{"compound": "GaTi6Si", "space_group": "Pm-3", "method": "hybrid DFT (HSE06)", "remark": "without LO-TO splitting", "highest phonon wavenumber at q = 0 (without LO–TO splitting) [cm^-1]": 378}
{"compound": "YRb3I6", "space_group": "R-3", "method": "DFT (r2SCAN)", "remark": "without LO-TO splitting", "highest phonon wavenumber at q = 0 (without LO–TO splitting) [cm^-1]": 155}
{"compound": "AlAg8", "space_group": "I4/mmm", "system": "under biaxial strain of -1.5% in the (110) plane", "method": "DFT (r2SCAN)", "remark": "without LO-TO splitting", "highest phonon wavenumber at q = 0 (without LO–TO splitting) [cm^-1]": 202}
{"compound": "AlCuMo2", "space_group": "P4/mmm", "system": "in the unit cell of Ti2CuAl", "method": "SOGGA11", "remark": "without LO-TO splitting", "highest phonon wavenumber at q = 0 (without LO–TO splitting) [cm^-1]": 285}
{"compound": "MgHfPd", "space_group": "P4/nmm", "method": "DFT (PBEsol)", "remark": "without LO-TO splitting", "highest phonon wavenumber at q = 0 (without LO–TO splitting) [cm^-1]": 285}
{"compound": "HfCu2BaS4", "space_group": "I222", "system": "in the unit cell of BaCu2HfSe4", "method": "DFT (r2SCAN)", "remark": "without LO-TO splitting", "highest phonon wavenumber at q = 0 (without LO–TO splitting) [cm^-1]": 348}
{"compound": "Pt3Ti2", "space_group": "C2/m", "method": "EAM (force field)", "remark": "without LO-TO splitting", "highest phonon wavenumber at q = 0 (without LO–TO splitting) [cm^-1]": 284}
{"compound": "Tl2Mg6N", "space_group": "Fm-3m", "method": "DFT (PBEsol)", "remark": "without LO-TO splitting", "highest phonon wavenumber at q = 0 (without LO–TO splitting) [cm^-1]": 424}
{"compound": "PtCs2Cl2Br2", "space_group": "Pmm2", "method": "rev-vdW-DF2", "remark": "without LO-TO splitting", "highest phonon wavenumber at q = 0 (without LO–TO splitting) [cm^-1]": 297}
{"compound": "L12 Pt3Ti", "system": "under uniaxial strain of -2% in the [111] direction", "method": "hybrid DFT (HSE06)", "remark": "without LO-TO splitting", "highest phonon wavenumber at q = 0 (without LO–TO splitting) [cm^-1]": 185}
{"compound": "Zr2SSeTe2", "space_group": "P3m1", "method": "DFT (LDA)", "remark": "without LO-TO splitting", "highest phonon wavenumber at q = 0 (without LO–TO splitting) [cm^-1]": 297}
{"compound": "Ga2BaS2Se2", "space_group": "Cccm", "method": "DFT (r2SCAN)", "remark": "without LO-TO splitting", "highest phonon wavenumber at q = 0 (without LO–TO splitting) [cm^-1]": 373}
{"compound": "Nb3VSi2C2", "space_group": "P3m1", "method": "SevenNet-0 (machine-learned potential)", "remark": "without LO-TO splitting", "highest phonon wavenumber at q = 0 (without LO–TO splitting) [cm^-1]": 588}
{"compound": "ordered Si1.5Ge0.5C", "space_group": "Imm2", "method": "DFT (PBEsol)", "remark": "without LO-TO splitting", "highest phonon wavenumber at q = 0 (without LO–TO splitting) [cm^-1]": 759}
{"compound": "VW2NbC4", "space_group": "Cmm2", "method": "PET-OMat-S (machine-learned potential)", "remark": "without LO-TO splitting", "highest phonon wavenumber at q = 0 (without LO–TO splitting) [cm^-1]": 656}
{"compound": "ZnIrNb", "space_group": "P-62m", "method": "DFT (PBEsol)", "remark": "without LO-TO splitting", "highest phonon wavenumber at q = 0 (without LO–TO splitting) [cm^-1]": 253}
{"compound": "SnAgSc2", "space_group": "Fm-3m", "method": "DFT (r2SCAN)", "remark": "without LO-TO splitting", "highest phonon wavenumber at q = 0 (without LO–TO splitting) [cm^-1]": 208}
{"compound": "ordered Cd0.75Zn0.25Se", "space_group": "P-4m2", "method": "DFT (r2SCAN)", "remark": "without LO-TO splitting", "highest phonon wavenumber at q = 0 (without LO–TO splitting) [cm^-1]": 210}
{"compound": "AuCaSrP", "space_group": "F-43m", "method": "DFT (PBEsol)", "remark": "without LO-TO splitting", "highest phonon wavenumber at q = 0 (without LO–TO splitting) [cm^-1]": 166}
{"compound": "NbTiSi3C5", "space_group": "P3m1", "method": "DFT (r2SCAN)", "remark": "without LO-TO splitting", "highest phonon wavenumber at q = 0 (without LO–TO splitting) [cm^-1]": 807}
{"compound": "alpha-vanadia", "system": "under biaxial strain of -1% in the (001) plane", "method": "DFT (PBEsol)", "remark": "without LO-TO splitting", "highest phonon wavenumber at q = 0 (without LO–TO splitting) [cm^-1]": 1046, "lab value": "unstrained V2O5 (layered V2O5 (PDF 41-1426), Pmmn): highest zone-centre phonon = 996 cm⁻¹ (powder, operando Raman spectroscopy)"}
{"compound": "Sn2Si7C", "space_group": "R3m", "system": "under biaxial strain of -0.75% in the (0001) plane", "method": "DFT (PBEsol)", "remark": "without LO-TO splitting", "highest phonon wavenumber at q = 0 (without LO–TO splitting) [cm^-1]": 714}
{"compound": "AlAg2MgBa", "space_group": "I-4m2", "method": "HISS", "remark": "without LO-TO splitting", "highest phonon wavenumber at q = 0 (without LO–TO splitting) [cm^-1]": 213}
{"compound": "Co2MnMg", "space_group": "P4/mmm", "system": "under biaxial strain of -2.25% in the (001) plane", "method": "DFT (PBEsol)", "remark": "without LO-TO splitting", "highest phonon wavenumber at q = 0 (without LO–TO splitting) [cm^-1]": 307}